Simulation summary

At the HSE06 level, MgSe₄Zn₃ [I-42m] shows a calculated band-gap energy of 2.68 eV.

According to r2SCAN+U, GdFeO₃ (gadolinium orthoferrite) [P6₃cm] has an E_form of -2.76 eV atom⁻¹. In experiments on GdFeO3 (Pnma), the formation enthalpy is -1360 kJ/mol (298.15 K, solid-state electrochemical cells and DSC).

At the r2SCAN level, CaGa₈Sr₂(100) [Immm] shows an E_surf of 0.87 J/m^2.

At the r2SCAN level, Hf₂Te(001) [C2/m] shows a work function φ of 3.36 eV.

According to HSE06, Ba₂H₃I [P-3m1] has a calculated smallest valence-to-conduction band separation at the same k-point of 3.55 eV.

At the r2SCAN+U level, Fe₂Na₃O₁₂P₃Sr [R-3c] shows a magnetic moment per atom of 0.00 Bohr magnetons per atom.

According to r2SCAN, B₄Ba₄Be₄Cl₂IKNb₂O₁₈ [P4₂nm] has a magnetic moment per atom of 0.00 Bohr magnetons per atom.

At the r2SCAN+U with independent particles and HSE06's gap, where absorption reaches 1 per μm level, BeMgO₈Ti₂V₂ [C222₁] (gap: HSE06, wavelength: 589, thickness: 30) shows a photon energy at which the absorption coefficient reaches 1 μm⁻¹ of 2.24 eV.

At the r2SCAN level, B₂₄C₄MgMn [Imm2] shows a magnetic moment per atom of 0.00 Bohr magnetons per atom.

At the r2SCAN+rVV10 level, MgSnO2 [Pca21] shows a density ρ of 4.57 g/cm^3 and a cohesive energy of 4.87 eV atom⁻¹.

At the HSE06 level, Ba2AgBi [Cmcm] shows a calculated band-gap energy of 0.00 eV.

At the r2SCAN level, Co₄Fe₃Sc [Im-3m] shows a volume of 12.2 Å³ per atom.

At the PBEsol level, the (112) face of CuTe₂ (copper ditelluride) [Imm2] shows an E_surf of 0.15 J/m^2.

According to r2SCAN, Y4Tc6RuRh [P-3m1] has a calculated band-gap energy of 0.00 eV.

At the HSE06 level, CuS₃TmZn [P-1] (remark: 4f levels left out) shows a calculated smallest valence-to-conduction band separation at the same k-point of 2.94 eV and a calculated band gap with SOC of 2.90 eV.

At the r2SCAN level, La₂MgO₄ [Cmce] shows a shear modulus G of 78 GPa and a Young's modulus (Y) of 195 GPa.

At the r2SCAN level, YSc2Rh4Al [P4/mmm] shows a shear modulus G of 60 GPa and a Young's modulus (Y) of 159 GPa.

At the r2SCAN+rVV10 level, La2Ge3Te5Se5 [Pmn21] shows a density ρ of 6.02 g/cm^3, a ΔE vs. competing phases of 56 meV atom⁻¹, a cohesive energy of 3.92 eV atom⁻¹ and a total DOS at the Fermi energy of 0.15 per eV per atom.

At the ensemble Monte Carlo (on r2SCAN's valleys corrected by HSE06) level, Ca₄GeSe₅ [I4] (bands: hse06, direction: fastest, kelvin: 300, field: 100, length: 50) shows a drift velocity of electrons in an electric field of 100 kV/cm of 0.45 10⁷ cm/s, an average electron energy at 100 kV/cm of 0.059 eV, a mean electron velocity over the first 50 nm of travel (E = 100 kV/cm) of 0.44 10⁷ cm/s and a Monte Carlo electron mobility along the field of 48 cm2/V·s.

According to r2SCAN, the (110) surface of Pb3Cd2O8 [P4332] has an ionization energy of 7.63 eV.

At the PBEsol level, rock-salt indium monotelluride shows an incompressibility of 49 GPa. Experiment gives InTe (Fm-3m) a bulk modulus of 69.7 GPa (6-coordinate).

At the r2SCAN level, Na7SrMgPd [P4mm] shows a second-highest principal plasma energy divided by the highest of 1, a flat-surface solar absorptance of 14 %, a T_vis (daylight, 10 nm thick film) of 70 %, a −ε′/ε″ (633 nm) of 3.33, a reflectance R at λ = 633 nm of 84 % and a reflectivity difference ΔR between polarisations at λ = 633 nm of 5 points.

At the Boltzmann equation in the hybrid HSE06 level, NaCuO2 [C2/m] (temperature: 300) shows a HSE06-BTE ⟨κ_l⟩ at 300 K of 16.57 W/m·K, a HSE06 Boltzmann-transport lattice thermal conductivity κ_l along the poorest-conducting direction at 300 K of 4.14 W/m·K, a κ_ph anisotropy ratio (max/min, 300 K, HSE06-BTE) of 9.16, an average phonon linewidth as a percentage of frequency at 300 K from a BTE calculation at the HSE06 level of 2.16 % and a HSE06 BTE fraction of phonon thermal conductivity arising from intermode tunneling at 300 K of 1.63 %.

According to r2SCAN, the (102) surface of MgBeS2 [I-42d] has an E_surf of 0.63 J/m^2.